Task: estimate the HSE06 result for MgTe2 [Pnnm].
Answer: calculated largest energy gap near the Fermi level 1.482 eV and calculated energy gap between occupied and unoccupied states 1.482 eV

Q: What does r2SCAN+D3(BJ) give for Si(O) (site 1 of 5) in triclinic CaGe₂O₅ (1 in 20)?
A: The calculated largest energy gap near the Fermi level is 1.980 eV and the calculated energy gap between occupied and unoccupied states is 1.980 eV.

Experiment gives Cu2CdSnSe4 (I-42m) a band gap of 0.96 eV.
Task: estimate the PBE0 result for stannite copper cadmium tin selenide.
Answer: calculated largest energy gap near the Fermi level 1.313 eV and calculated energy gap between occupied and unoccupied states 1.313 eV

Q: What does HSE06 give for neutral V(O) (site 3 of 4) in YScGe₂O₇ [C2] (33-atom cell)?
A: The calculated largest energy gap near the Fermi level is 4.580 eV and the calculated energy gap between occupied and unoccupied states is 4.580 eV.

Experiment gives GaP (F-43m) a band gap of 2.26 eV (300 K).
Task: estimate the PBE0 result for zinc-blende gallium phosphide [F4̄3m].
Answer: calculated largest energy gap near the Fermi level 3.068 eV and calculated energy gap between occupied and unoccupied states 3.068 eV

When undoped SnS2 (4-layer polytype, P63mc) is measured, the band gap is 2.22 eV (optical absorption).
Q: What does LDA give for Li(Sn) in 4H-tin disulfide (1 in 8) (remark: doubtful: the moment doesn't fit the electron count, so bands are partly filled on this k-mesh)?
A: The calculated largest energy gap near the Fermi level is 0.492 eV and the calculated energy gap between occupied and unoccupied states is 0.000 eV.

Task: estimate the BEEF-vdW result for Sb substituting for Si in CaAl2SiO6 [Cc] (1 in 4).
Answer: calculated largest energy gap near the Fermi level 2.533 eV and calculated energy gap between occupied and unoccupied states 0.515 eV

Q: What does MS0 give for VTaO₄ [C2/m]?
A: The calculated largest energy gap near the Fermi level is 1.459 eV and the calculated energy gap between occupied and unoccupied states is 1.459 eV.

Q: What does DD-r2SCANH give for Cd substituting for In (next to 1 Cl and 5 I) in In4ClI3 [Cmmm] (1 in 16) (remark: doubtful: the cells may differ in a second way, such as a distortion that only some of them made, so their differences needn't come from the stated change)?
A: The calculated largest energy gap near the Fermi level is 1.186 eV and the calculated energy gap between occupied and unoccupied states is 1.186 eV.

Q: What does HSE06 give for Zn(Al) in aluminum niobate [P2/c] (1 in 8)?
A: The calculated largest energy gap near the Fermi level is 4.426 eV, the calculated energy gap between occupied and unoccupied states is 0.023 eV, the net magnetic moment of the simulation cell (spin only) is 1 μ_B and the maximum atom-resolved spin moment is 0.108 μ_B.

Q: What does B1WC give for a neutral Se interstitial in Bi2Sb2Se3Te3 [C2/m] (30-atom cell)?
A: The calculated largest energy gap near the Fermi level is 0.818 eV and the calculated energy gap between occupied and unoccupied states is 0.818 eV.

Task: estimate the B3LYP result for Zn₇S₂Se₅ [Cm].
Answer: calculated largest energy gap near the Fermi level 2.789 eV and calculated energy gap between occupied and unoccupied states 2.789 eV

Task: estimate the HSE12+SOC result for S(O) (6-fold site) in Li₇TaO₆ [R3] (1 in 24).
Answer: calculated largest energy gap near the Fermi level 5.544 eV and calculated energy gap between occupied and unoccupied states 5.544 eV

Task: estimate the HSE06 result for stannite Cu₂CdGeTe₄ (remark: doubtful).
Answer: calculated largest energy gap near the Fermi level 0.678 eV

As measured, undoped ZnCN2 (I-42d) has a band gap of 4.32 eV (indirect gap).
Q: What does r²SCAN give for neutral Fᵢ in zinc cyanamide [R3̄m] (32-atom cell) (remark: doubtful)?
A: The calculated largest energy gap near the Fermi level is 1.775 eV and the calculated energy gap between occupied and unoccupied states is 0.343 eV.

Q: What does HSE06+D3(BJ) give for neutral V(Te) (next to 2 Ga) in BiSb₂GaTe₆ [P1] (30-atom cell)?
A: The calculated largest energy gap near the Fermi level is 0.432 eV and the calculated energy gap between occupied and unoccupied states is 0.432 eV.

Measurements on undoped NiMoO4 (C2/m) find an optical gap of 2.81 eV (powder, UV-Vis diffuse reflectance).
Task: estimate the r²SCAN result for Nb(Mo) (site 2 of 2) in alpha-nickel molybdate [C2/m] (12.5% Nb).
Answer: calculated largest energy gap near the Fermi level 1.718 eV and calculated energy gap between occupied and unoccupied states 0.145 eV

Task: estimate the HSE06 result for S(Te) in a sheet of Zr₃Se₄Te₂ (10% S).
Answer: calculated largest energy gap near the Fermi level 0.608 eV and calculated energy gap between occupied and unoccupied states 0.608 eV

Task: estimate the DD-RSH-CAM+SOC result for Ga₅AlN₅As [P3].
Answer: calculated largest energy gap near the Fermi level 2.586 eV and calculated energy gap between occupied and unoccupied states 2.586 eV

Experiment gives undoped Sc2Se3 (Fddd) a band gap of 2.13 eV.
Q: What does r²SCAN give for neutral V(Sc) (site 1 of 2) in scandium(III) selenide [C2/c] (30-atom cell)?
A: The calculated largest energy gap near the Fermi level is 1.065 eV and the calculated energy gap between occupied and unoccupied states is 0.000 eV.

Experiment gives undoped Ba2ZrTiO6 (alloy, Pm-3m) a band gap of 3.3 eV (diffuse reflectance).
Q: What does HSE06 give for Nb(Zr) in Ba₂ZrTiO₆ [P4mm] (1 in 4)?
A: The calculated largest energy gap near the Fermi level is 3.656 eV and the calculated energy gap between occupied and unoccupied states is 0.000 eV.

Task: estimate the r2SCAN0 result for a neutral Ar interstitial in Ag2HgBr4 [I-42m] (35-atom cell).
Answer: calculated largest energy gap near the Fermi level 3.241 eV and calculated energy gap between occupied and unoccupied states 3.241 eV

Q: What does r²SCAN give for Zn8S7Se [P-4m2]?
A: The calculated largest energy gap near the Fermi level is 2.483 eV and the calculated energy gap between occupied and unoccupied states is 2.483 eV.

Task: estimate the HSE06 result for neutral Ga(As) (site 2 of 4) in InGa₅P₂As₄ [Cm] (36-atom cell).
Answer: calculated largest energy gap near the Fermi level 0.215 eV, calculated energy gap between occupied and unoccupied states 0.215 eV and maximum atom-resolved spin moment 0.000 μ_B

In the lab, undoped CuInS2 (I-42d) shows a band gap of 1.54 eV (direct).
Q: What does AK13 give for Ge substituting for Cu in chalcopyrite CuInS2 [I-42d] (1 in 8)?
A: The calculated largest energy gap near the Fermi level is 0.901 eV and the calculated energy gap between occupied and unoccupied states is 0.000 eV.

Q: What does HSE06 give for neutral V(Al) in CaGaAlS₄ [Cmcm] (56-atom cell)?
A: The calculated largest energy gap near the Fermi level is 1.015 eV, the calculated energy gap between occupied and unoccupied states is 0.306 eV, the net magnetic moment of the simulation cell (spin only) is 1 μ_B and the maximum atom-resolved spin moment is 0.179 μ_B.

Task: estimate the DSH result for Al substituting for Pt (7-fold site) in Nb4Pt5Sn5 [P1] (1 in 10) (remark: doubtful: the moment doesn't fit the electron count, so bands are partly filled on this k-mesh).
Answer: calculated largest energy gap near the Fermi level 0.224 eV, calculated energy gap between occupied and unoccupied states 0.000 eV, net magnetic moment of the simulation cell (spin only) 1.5 μ_B and maximum atom-resolved spin moment 0.567 μ_B

Experimentally, V2O5 (phase not stated) has an optical gap of 2.2 eV (undoped).
Q: What does HSE06 give for vanadium pentoxide [Cc]?
A: The calculated largest energy gap near the Fermi level is 2.974 eV and the calculated energy gap between occupied and unoccupied states is 2.974 eV.

Experiment gives undoped HfO2 (phase not stated) a band gap of 6.0 eV.
Task: estimate the HSE06 result for W(Hf) in tetragonal hafnium oxide (6.25% W).
Answer: calculated largest energy gap near the Fermi level 3.143 eV, calculated energy gap between occupied and unoccupied states 3.143 eV, net magnetic moment of the simulation cell (spin only) 2 μ_B and maximum atom-resolved spin moment 1.149 μ_B

Task: estimate the HISS result for neutral V(Se) (site 1 of 4) in a sheet of ordered In₀.₈₇₅Ga₀.₁₂₅Se (32-atom cell).
Answer: calculated largest energy gap near the Fermi level 1.337 eV and calculated energy gap between occupied and unoccupied states 1.337 eV

Q: What does DD-RSH-CAM give for In₅GaP₆ [P2]?
A: The calculated largest energy gap near the Fermi level is 1.508 eV and the calculated energy gap between occupied and unoccupied states is 1.508 eV.

Q: What does DD-r2SCANH give for ScCrS₃ [R3̄]?
A: The calculated largest energy gap near the Fermi level is 1.601 eV, the calculated energy gap between occupied and unoccupied states is 1.601 eV and the maximum atom-resolved spin moment is 2.918 μ_B.